We ran GGA-PBEsol on monoclinic C2 Mo2 N4 Nb3 V1 (Cm, monoclinic) and found that its density of electronic states g(E) within roughly 0.4 eV on either side of the Fermi level is 0.379 states/eV per atom. When LiAsO2 (P4/nmm) is calculated with GGA-PBEsol, the cell volume per atom is 11.0 Å3/atom. When Mo4GeC2P (P-6m2) is calculated with GGA-PBEsol, the density of electronic states g(E) within roughly 0.2 eV on either side of the Fermi level is 0.621 states/eV per atom. When TlH2N (P21/m) (+1.5% biaxial strain in the (001) plane, other dimensions held) is calculated with B1WC (remark: doubtful: a control may not isolate what it is meant to, or may not be quite as described), the calculated band gap is 1.56 eV. We ran HSE06 on tetragonal Ag2 Ca1 Si2 (I4/mmm, tetragonal) and found that its calculated band gap is 0.00 eV. When trigonal Al1 Bi1 Ga1 N1 (P3m1, trigonal) is calculated with PBEsol+D3, the density of electronic states g(E) within roughly 0.2 eV on either side of the Fermi level is 0.280 states/eV per atom. When orthorhombic Nb1 V1 (Pmm2, orthorhombic) is calculated with HSE06 (remark: doubtful: it relaxed to a cell whose proportions differ from the given one's by over 8%), the lowest optical phonon frequency at Γ (imaginary shown as negative) is 53.16 cm-1. We ran vdW-DF2 on Rh2Co (C2/m) (+1.5% uniaxial strain along [010]) and found that its total magnetic moment per atom is 0.70 Bohr magnetons per atom. We ran PET-OMat-S (machine-learned potential) on orthorhombic Cd1 S2 Sn1 (Pmmm, orthorhombic) and found that its bulk elastic modulus is 61 GPa. When rhombohedral Li6 O6 U1 (R-3m, rhombohedral) (+3% strain along [1-100], no Poisson relaxation) is calculated with r²SCAN, the ε(0) is 7.0. When tetragonal Al2 Cu1 Ni5 (I4/mmm, tetragonal) is calculated with r²SCAN, the volumetric mass density is 7.710 g cm⁻³, the mean nearest-neighbour distance is 2.487 Å, the lattice constant a is 5.063 Å, the cell length c is 6.906 Å and the mean distance between the copper site and the 12 closest atoms is 2.502 Å. When tetragonal Hf2 Nb1 O8 Sc1 (I-4m2, tetragonal) is calculated with r²SCAN, the hole effective mass (harmonic mean over directions) is 2.670 m0. We ran AM05 on K2LaSbTe3S (Pm) (remark: doubtful) and found that its conduction-band effective mass is 0.24 m0. We ran GGA-PBEsol on trigonal Fe2 Sn1 (P-3m1, trigonal) and found that its lowest optical phonon frequency at Γ (imaginary shown as negative) is 126.7 cm-1. We ran optB86b-vdW on monoclinic C$_6$H$_{15}$N$_3$O$_7$ (P2$_1$, monoclinic) (at a pressure of 1 GPa) and found that its calculated direct band gap is 3.599 eV. We ran r2SCAN+rVV10 on Sn2MnSe3S3 (Cm) (+0.5% biaxial strain in the (001) plane) and found that its lattice constant a is 13.68 Å, its cell parameter along the b axis is 3.684 Å, its cell length c is 8.735 Å, its volumetric mass density is 4.910 g cm⁻³, its mean nearest-neighbour distance is 2.522 Å and its shortest bond length from Se to its first coordination sphere is 2.519 Å. In the lab, C4H6N4O4 (R-3) at ambient pressure shows a volume of 9.41 Å³/atom (293 K, diffraction). When C4H6N4O4 (R-3) (at 4 GPa) is calculated with r2SCAN+D4, the cell volume per atom is 7.9 Å3/atom. When monoclinic Na2 S3 Si1 (C2/m, monoclinic) is calculated with BLYP, the calculated direct band gap is 2.622 eV. When SrNb6O16 (Amm2) is calculated with r²SCAN, the conduction-band effective mass is 0.61 m0. We ran GGA-PBEsol on 2H delafossite CuAlO$_2$ (under uniaxial strain of +0.8% in the [11-20] direction) and found that its calculated band gap is 1.89 eV. We ran HSE12 on Co2Ga2Sn (P-3m1) and found that its elastic modulus C$_{33}$ is 310.9 GPa, its elastic modulus C$_{44}$ is 49.33 GPa, its Poisson's ratio from the Hill-averaged bulk and shear moduli is 0.316, its longitudinal wave velocity of the polycrystalline aggregate is 5.267 km s⁻¹, its v$_t$ (polycrystal) is 2.731 km s⁻¹ and its Debye temperature from elastic constants is 373.5 K. When cubic Ca1 La2 O4 (Fd-3m, cubic) is calculated with GGA-PBEsol, the cell volume per atom is 18.2 Å3/atom. We ran PET-OMat-S (machine-learned potential) on cubic Mn1 Mo2 Ti1 (F-43m, cubic) and found that its cell volume per atom is 14.5 Å3/atom. When trigonal ordered In$_{0.125}$Ga$_{0.875}$Te$_{0.375}$Se$_{0.625}$ (P3m1, trigonal) (biaxially strained by +3% in the (0001) plane, cell otherwise fixed) is calculated with r2SCAN+rVV10, the calculated direct band gap is 0.389 eV.